Calculated properties

Crystal, experimental value, Method, Unit-cell edge length a [Å], Unit-cell parameter c [Å]
Ruddlesden–Popper Ti2Sr3O7, "a = 3.901, c = 20.339 Å (Rietveld refinement of powder X-ray diffraction)", PBE, 3.938, 20.50